Simulation summary

We ran MACE-MPA-0 (machine-learned potential) on neutral Liᵢ in LaTl₅S₄ (space group P1̄, no. 2) (supercell size: 30 atoms, reference: pure elements) and found that its defect formation energy is -0.75 eV.
When a 2D form of In₂Ga₄Te₅Se is calculated with HSE06, the calculated widest band gap in the vicinity of the Fermi level is 2.151 eV and the calculated gap between the highest occupied and lowest unoccupied levels is 2.151 eV.
When CdZn₆S₇ (space group C2, no. 5) is calculated with HSE06, the calculated widest band gap in the vicinity of the Fermi level is 3.053 eV and the calculated gap between the highest occupied and lowest unoccupied levels is 3.053 eV.
We ran TASK on Sb_Cd in chalcopyrite CdSiAs₂ (1 out of 8) and found that its calculated gap between the highest occupied and lowest unoccupied levels is 0.000 eV.
When neutral V_Se (site 3 of 3) in PtNb₂Se₆ (space group C2/m, no. 12) (supercell of 27 atoms) is calculated with HSE06+D3(BJ), the mean density of states in a window of roughly ±0.4 eV centred on E_F is 0.242 states/eV per atom.
When Rb2MgClBr3 (space group Immm) is calculated with PET-OMAD-S (machine-learned potential), the arithmetic mean of the Voigt and Reuss shear moduli is 8.89 GPa, the E_VRH is 23.14 GPa, the Hill-averaged Poisson ratio is 0.302, the polycrystalline longitudinal elastic wave velocity v_l is 2.985 km s⁻¹, the S-wave velocity of the polycrystalline material is 1.590 km s⁻¹ and the θ_D from the mean sound velocity is 167.1 K.
When neutral S_Se (site 3 of 3) in CdZn₅S₃Se₃ (space group Cm, no. 8) (supercell size: 36 atoms, reference: pure elements) is calculated with r2SCAN+D4, the defect formation energy is -0.34 eV.
We ran r2SCAN on a neutral Ga-on-Sb antisite in Zr5Ga2Sb (space group Fmmm) (32-atom cell) and found that its average outward breathing displacement of the defect's nearest neighbours is -0.057 Å and its largest displacement magnitude among host-lattice atoms is 0.072 Å.
We ran PBEsol on Ta₂WSi₂ (space group P4/mbm, no. 127) and found that its mean density of states in a window of roughly ±0.4 eV centred on E_F is 0.555 states/eV per atom.
We ran MS1 on a (101) film of Sr2BiF2 (about 8 Å thick (on the ordered crystal's own axes), with Cl for the outermost F) and found that its mean density of states in a window of roughly ±0.2 eV centred on E_F is 0.302 states/eV per atom.
We ran r2SCAN+SOC on In_Al (site 2 of 7) in WAl₄ (space group Cm, no. 8) (1 out of 24) (remark: doubtful: it includes the strain energy of another functional's geometry) and found that its substitution energy is 1.05 eV.
When a neutral Br vacancy (next to 2 Ge and 1 Pb) in a sheet of PbGe2Br6 (27-atom cell) is calculated with r2SCAN (remark: doubtful), the total spin magnetic moment of the cell is 1 Bohr magnetons.
We ran PBEsol on Ga_Zn in TaNi₉Zn₂ (space group P4/mmm, no. 123) (1 out of 8) and found that its mean density of states in a window of roughly ±0.4 eV centred on E_F is 0.954 states/eV per atom, its spin polarization near the Fermi level is -26.47 %, its total spin magnetic moment of the cell is 6.744 Bohr magnetons and its largest atomic spin magnetic moment is 0.387 Bohr magnetons.
When a TiW₄(110) slab (space group I4/m, no. 87) (5.0 Å thick film) is calculated with HSE06, the calculated energy gap is 0.00 eV.
We ran LDA on a sheet of Zr2Se3Te (space group Cc) (1 layer) and found that its IP is 5.43 eV.
We ran B3PW91 on P_Sb in half-Heusler ThRhSb (1 out of 8) and found that its calculated widest band gap in the vicinity of the Fermi level is 1.544 eV and its calculated gap between the highest occupied and lowest unoccupied levels is 1.544 eV.
When a Ni₃AgSn₂Bi(010) slab (space group Cm, no. 8) (8.3 Å thick film) is calculated with r2SCAN+rVV10, the mean density of states in a window of roughly ±0.2 eV centred on E_F is 0.606 states/eV per atom.
We ran HSE06 on a ZnVO₃(010) slab (space group Cmcm, no. 63) (5.1 Å thick film) and found that its calculated energy gap is 3.00 eV.
We ran PBEsol on a neutral S vacancy (site 3 of 3) in Ba2ThCu2S5 (space group C2/m) (30-atom cell) and found that its calculated widest band gap in the vicinity of the Fermi level is 0.358 eV and its calculated gap between the highest occupied and lowest unoccupied levels is 0.358 eV. Measurements on undoped Ba2ThCu2S5 (C2/m) find a band gap of 1.86 eV (single crystal, single-crystal optical measurement).
We ran r2SCAN on CaFe₂Si₂ (space group I4/mmm, no. 139) and found that its formation enthalpy is -0.35 eV/atom.
We ran HSE06 on a (001) thin film of SrNi₂Ga₂ (≈9-Å-thick layer with the outermost Ni substituted by Au, indices in the ordered crystal's lattice basis) and found that its E_vac − E_F is 4.11 eV.
We ran PBEsol on Ni_Co (site 2 of 3) in Co₅Al₄Ge (space group P4/mmm, no. 123) (1 out of 20) and found that its substitution energy is -0.01 eV.
We ran PET-MAD-S 1.6 (machine-learned potential) on Si₅CGe₄ (space group I4̄, no. 82) and found that its elastic stiffness coefficient c44 is 80.80 GPa, its Hill-averaged Poisson ratio is 0.223, its Vickers hardness H_V from an empirical formula is 9.873 GPa, its polycrystalline longitudinal elastic wave velocity v_l is 6.784 km s⁻¹, its S-wave velocity of the polycrystalline material is 4.051 km s⁻¹ and its θ_D from the mean sound velocity is 505.1 K.
When Pu₂Rh₂In (space group P4/mbm, no. 127) is calculated with PBEsol, the lattice parameter a is 7.417 Å, the lattice parameter c is 3.666 Å, the density ρ is 13.32 g cm⁻³, the average nearest-neighbor distance is 2.781 Å and the separation of the closest pair of atoms is 2.759 Å.
We ran MGGAC on the (100) surface of Sc2Se3 (space group P21/m) (13.0 Å film) and found that its calculated minimum direct energy gap is 1.702 eV. As measured, bulk Sc2Se3 (Fddd) has a band gap of 2.13 eV.
We ran r2SCAN on a HfZrCSi(110) slab (space group P4/mmm, no. 123) (5.0 Å thick film) and found that its mean density of states in a window of roughly ±0.2 eV centred on E_F is 0.202 states/eV per atom.
When a Zr₂V₃Pt(101̄0) slab (space group P6₃/mmc, no. 194) (4.4 Å thick film) is calculated with r2SCAN, the mean density of states in a window of roughly ±0.2 eV centred on E_F is 1.461 states/eV per atom.
We ran SevenNet-l3i5 (machine-learned potential) on neutral Cuᵢ in RbCu₂Br₃ (space group Cmcm, no. 63) (supercell size: 24 atoms, reference: pure elements) and found that its defect formation energy is 0.85 eV.
When Sr_Rb in RbKAgP (space group Amm2, no. 38) (1 out of 8) is calculated with PET-MAD-S 1.6 (machine-learned potential), the substitution energy is -0.67 eV.
We ran PBEsol on a Pb₃SnS₄(010) slab (space group C2/m, no. 12) (4.1 Å thick film) and found that its IP is 4.77 eV.
When ordered Sc₀.₄In₀.₄Al₀.₂N (space group R3̄m, no. 166) is calculated with HSE12, the calculated widest band gap in the vicinity of the Fermi level is 2.967 eV and the calculated gap between the highest occupied and lowest unoccupied levels is 2.967 eV.
We ran HSE06 on S_N in Na₅MoNO₄ (space group Cmcm, no. 63) (1 out of 4) and found that its calculated widest band gap in the vicinity of the Fermi level is 1.978 eV, its calculated gap between the highest occupied and lowest unoccupied levels is 1.978 eV and its total spin magnetic moment of the cell is 1 Bohr magnetons.